Simulation summary

According to DFT-HSE06, YScAu2Ge2 (P3m1) has a cell volume per atom of 20 A^3/atom.
According to r2SCAN+SOC, TeO2 (C2) (-3% biaxial strain in the (100) plane) has a cell volume per atom of 16 A^3/atom. Measurements on unstrained TeO2 (P41212) find a volume of 14.70 Å³/atom (diffraction).
At the r2SCAN+SOC level, W2MoZrN2 (Amm2) shows a cell volume per atom of 13 A^3/atom.
According to DFT-HSE06, CaC2-type YC2 has a cell volume per atom of 14 A^3/atom. In experiments on it, the volume is 13.95 Å³/atom (diffraction).
According to DFT-PBEsol, Sc4La (I4/mmm) has a cell volume per atom of 26 A^3/atom.
At the DFT-PBEsol level, BiCdRbI6 (P312) (under 6 GPa) shows a cell volume per atom of 36 A^3/atom.
At the r2SCAN+D3(BJ)-ATM level, CsSbCl6 (R-3) (+2.4% isotropic strain within the (0001) plane) shows a cell volume per atom of 31 A^3/atom.
According to DFT-r2SCAN, Ni7Al (I4/mmm) (-0.75% biaxial strain in the (100) plane) has a cell volume per atom of 11 A^3/atom.
At the DFT-PBEsol level, Zn5CdSe2Te4 (P3m1) shows a cell volume per atom of 27 A^3/atom.
At the DFT-PBEsol level, CuNiScLa (Amm2) shows a cell volume per atom of 20 A^3/atom.
At the AM05 level, Cu2Pt3 (R-3m) shows a cell volume per atom of 14 A^3/atom.
According to MACE-MPA-0 (machine-learned potential), Ag4PdNiY6 (C2/m) has a cell volume per atom of 23 A^3/atom.